First-principles data

[PET-OMat-S (machine-learned potential)] AlLa3Tl2 in C2/m: max. Γ phonon freq. (computed cell) = 191.3 cm^-1
[r2SCAN] LiSc2In in Cmcm (remark: doubtful): electron-phonon mass enhancement parameter λ = 0.281, electronic mean free path at room temperature = 4.881 nm
[rVV10] Cd4Se4SnTe in R3m, keeping the SnGe4Se4Te lattice (remark: without LO-TO splitting): ω_max(Γ) = 147 cm^-1
[r2SCAN+rVV10] Co3Ge2Sn2 in Immm: atomic volume = 15.1 Å3/atom
[LDA] CaF2 in Fm-3m: atomic volume = 12.6 Å3/atom; vs observed: volume 13.59 Å³/atom (diffraction)
[vdW-DF3-opt1] stannite CdCu2GeS4: E_f = -0.50 eV atom⁻¹
[PET-OMat-S (machine-learned potential)] In3GaAs3Bi in R3m: E_f = -0.17 eV atom⁻¹
[HISS] PdZr8 in I4/mmm: theoretical band gap Eg = 0.00 eV
[r2SCAN] BiNaS2 in R3m: theoretical Eg^dir = 1.933 eV; vs observed: BiNaS2 (alloy, Fm-3m): band gap 1.4 eV (nanostructure, optical absorption)
[r2SCAN] AlAsGaSb in Pmc2_1, +1% biaxial strain parallel to (100), zero out-of-plane strain (remark: without LO-TO splitting): ω_max(Γ) = 343 cm^-1
[LDA] Mg4OSb2 in I4/mmm: single-crystal elastic constant C33 = 125.8 GPa, single-crystal elastic constant C44 = 27.58 GPa, ν_VRH = 0.286, longitudinal acoustic velocity (polycrystalline average) = 5.069 km s⁻¹, transverse wave speed cT in a polycrystalline solid = 2.777 km s⁻¹, Debye temperature ΘD from the average sound velocity = 349.0 K
[r2SCAN] GeN8Sn3Zn4 in P1, under 15 GPa pressure: atomic volume = 11.9 Å3/atom
[PBEsol] rock-salt BaO: atomic volume = 20.7 Å3/atom
[HSE12] InNi2PdSb in P3m1, under 10 GPa pressure: theoretical band gap Eg = 0.00 eV
[MACE-MPA-0 (machine-learned potential)] As2Ba3N8O6P4 in P-1, uniaxial strain ∥ [001]: +1.2%: energy relative to the unstrained structure = 0.851 meV per atom, stress along the uniaxial loading direction (positive for tension) = 1.613 GPa
[HSE06] Cd3ZnTe4 in I-42m: lattice parameter a = 6.459 Å, unit cell dimension c = 12.90 Å, crystal density = 5.634 g cm⁻³, avg. NN distance rNN = 2.736 Å
[LC-ωPBE+SOC] O10Sr4Ti3 in I4/mmm, biaxial ε∥ = -0.5%, (001) plane: theoretical band gap Eg = 8.67 eV; vs observed: O10Sr4Ti3 (I4/mmm): band gap 3.39 eV (film, 49.3 nm, in the basal plane, ellipsometry and reflectivity)
[PBEsol] Ba2ScO4 in I4/mmm: K0 = 101 GPa
[PBEsol] CuHfRh2 in Fm-3m: atomic volume = 14.6 Å3/atom
[PBEsol] GaLaPd2 in R-3m, keeping the LaPd2Sn lattice: DOS near EF (about ±0.2 eV) = 0.553 states/eV per atom, mean magnitude of the group velocity on the Fermi surface = 5.424 10⁵ m/s, directionally averaged bare plasma frequency = 5.070 eV, in-plane Drude plasma frequency = 5.770 eV, bare c-axis plasma frequency ωp,c = 3.243 eV, directionally averaged resistivity–mean free path product = 12.54 10⁻¹⁶ Ω m²
[HSE06] PbSc2SnO6 in R3 (remark: doubtful: it includes the strain energy of another functional's geometry): E_f = -2.53 eV atom⁻¹
[HSE06] AlGaNP in P3m1: atomic volume = 15.4 Å3/atom
[PBEsol] C3NbSiW in P3m1, +1.6% biaxial strain parallel to (10-10), zero out-of-plane strain: DOS near EF (about ±0.2 eV) = 0.449 states/eV per atom, energy relative to the unstrained structure = 10.40 meV per atom, average in-plane normal stress (+ tensile, − compressive) = 8.232 GPa
[PBEsol] In2GaPSb2 in I-4m2: atomic volume = 29.4 Å3/atom
[PET-MAD-S 1.6 (machine-learned potential)] ordered In0.75Ga0.25Sb in Pmm2: VRH shear modulus G = 22.57 GPa, polycrystalline Young's modulus (Hill) = 57.75 GPa, ν_VRH = 0.280, Vickers hardness predicted by an empirical model = 3.407 GPa, longitudinal acoustic velocity (polycrystalline average) = 3.629 km s⁻¹, transverse wave speed cT in a polycrystalline solid = 2.007 km s⁻¹
[LDA] MoTaTiW in Pm: E_f = -0.09 eV atom⁻¹
[HSE06] Cd4SnTe5 in I4/mmm, keeping the Ca4SnTe5 lattice: DOS near EF (about ±0.2 eV) = 0.209 states/eV per atom
[HSE06] CaGeLa2N in P4/mmm, keeping the CaLa2SnN lattice: theoretical band gap Eg = 0.00 eV
[PET-OMat-S (machine-learned potential)] rutile-type O2Zr in P4_2/mnm: lowest optical-branch frequency at the BZ center (negative for an imaginary mode) = 76.62 cm^-1
[HSE06] LiPZn in F-43m, under 6 GPa pressure: theoretical Eg^dir = 2.977 eV
[PBEsol] CN2Ti3 in P-3m1: lowest optical-branch frequency at the BZ center (negative for an imaginary mode) = 183.2 cm^-1, phonon contribution to the basal-plane electrical resistivity at room temperature = 15.43 uOhm cm, phonon-limited resistivity along the c axis at room temperature = 13.84 uOhm cm, electron-phonon mass enhancement parameter λ = 0.547, electronic mean free path at room temperature = 5.378 nm
[r2SCAN] Au2NaPSe4 in I222, under 1.5 GPa pressure (remark: without LO-TO splitting): ω_max(Γ) = 426 cm^-1